Computed values

Within r²SCAN, Ta3Fe6GaSn2 (Immm) is found to have a modulus of rigidity of 98 GPa and a modulus of elasticity in tension of 244 GPa.

MnCo2Al4 (R-3m, No. 166) was studied in r²SCAN with spin-orbit coupling in second variation, where its orbital contribution μL to the moment of the most magnetic atom in r²SCAN equals 0.012 Bohr magnetons.

Within r²SCAN, GdIrSi (P213) (remark: the magnetic order is undecided) is found to have a magnetic moment per atom of 0.00 μB per atom.

V3Sb4 (C2/m, No. 12) was studied in the learned potential PET-OMATPES, at its own relaxed structure and not DFT's, where its MLIP-relaxed volume equals 21.35 A^3/atom, its formation energy from a machine learning potential at its own optimized geometries equals -0.183 eV/atom and its ΔE_MLIP vs. competing phases (all phases MLIP-relaxed) equals -1 meV per atom.

Cs4BiCu6SbF22 (Cm, No. 8) was studied in HSE (remark: the magnetic order is undecided), where its largest atom-resolved magnetic moment equals 0.83 Bohr magnetons, its μ_0M_s equals 0.04 T and its energy change from FM to the most stable non-FM ordering equals -20 meV per magnetic atom.

NiAl3O6 (R3, No. 146) was studied in r²SCAN, where its largest atom-resolved magnetic moment equals 0.86 Bohr magnetons, its μ_0M_s equals 0.13 T and its energy change from FM to the most stable non-FM ordering equals 1 meV per magnetic atom.

SrBi2Se4 (P21/m, No. 11) (no spin) was studied in r²SCAN, where its volume per atom equals 31.7 A^3/atom.

CrZrO4 (I41md, No. 109) was studied in r²SCAN (remark: not an altermagnet), where its current spin polarization along the optimal direction equals 0.00 %, its maximum altermagnetic spin splitting equals 0.00 eV and its mean altermagnetic spin-splitting energy ⟨ΔE⟩ equals 0.000 eV.

CaMgO2 (C2/c) was studied in r²SCAN+U, where its crystal density equals 3.43 g cm⁻³.

Ba2Bi2OSe4 (C2/m) was studied in r²SCAN, where its crystal density equals 6.29 g cm⁻³, its formation energy with respect to competing phases equals 32 meV per atom and its cohesive energy equals 3.89 eV/atom.

Ba2SrFeN3 (R-3, No. 148) was studied in r²SCAN, where its formation energy with respect to competing phases equals 14 meV per atom.

Within r²SCAN+rVV10, AlCrGeSe5 (P-1, No. 2) is found to have a calculated Eg of 0.42 eV.

NaFe4In2SbO12 (Pmma, No. 51) was studied in r²SCAN+U, where its calculated Eg equals 1.86 eV.

Within r²SCAN+rVV10, MnCoIrSi(110) surface (F-43m, No. 216) is found to have a γ_surf of 2.40 J/m^2.

TiCN2 (P2/c) was studied in r²SCAN, where its largest atom-resolved magnetic moment equals 0.70 Bohr magnetons, its μ_0M_s equals 0.00 T, its unsigned degree of spin polarisation at EF equals 0.00 % and its energy change from FM to the most stable non-FM ordering equals -11 meV per magnetic atom.

Within r²SCAN, gallium(III) nitride (GaN) (Pbam, No. 55) is found to have a volume per atom of 11.6 A^3/atom. As measured, GaN (P63mc) has a volume of 11.52 Å³/atom (diffraction).

Within an optimally tuned hybrid with spin-orbit coupling, Sr3PbTe4 (Pm-3m, No. 221) is found to have a calculated Eg of 0.87 eV.

Within GGA-PBEsol, Zr2Nb4Mn7 (R-3m, No. 166) is found to have a K0 of 222 GPa.

Cr2CoGa (F-43m) was studied in r²SCAN, where its largest atom-resolved magnetic moment equals 2.90 Bohr magnetons, its μ_0M_s equals 0.03 T, its unsigned degree of spin polarisation at EF equals 76 % and its energy change from FM to the most stable non-FM ordering equals -294 meV per magnetic atom. In experiments on Cr2CoGa (phase not stated), the saturation magnetisation is 0.0528 T (possibly incomplete atomic order).

Within r²SCAN, BaHf2O5 (Fddd, No. 70) is found to have a crystal density of 8.27 g cm⁻³ and a cohesive energy of 7.25 eV/atom.

V3(BO3)2 (Pnnm, No. 58) was studied in r²SCAN+U, where its largest atom-resolved magnetic moment equals 2.25 Bohr magnetons, its μ_0M_s equals 0.00 T and its energy change from FM to the most stable non-FM ordering equals -78 meV per magnetic atom.

manganosite (manganese monoxide) was studied in HSE, where its volume per atom equals 10.8 A^3/atom. When it is measured, the volume is 10.99 Å³/atom (diffraction).

Ag3Zn3Sn2S6 (I-43m, No. 217) was studied in r²SCAN+rVV10, where its volume per atom equals 20.6 A^3/atom.

Within r²SCAN+rVV10, SrPb2 (P-3m1) is found to have a volume per atom of 34.3 A^3/atom.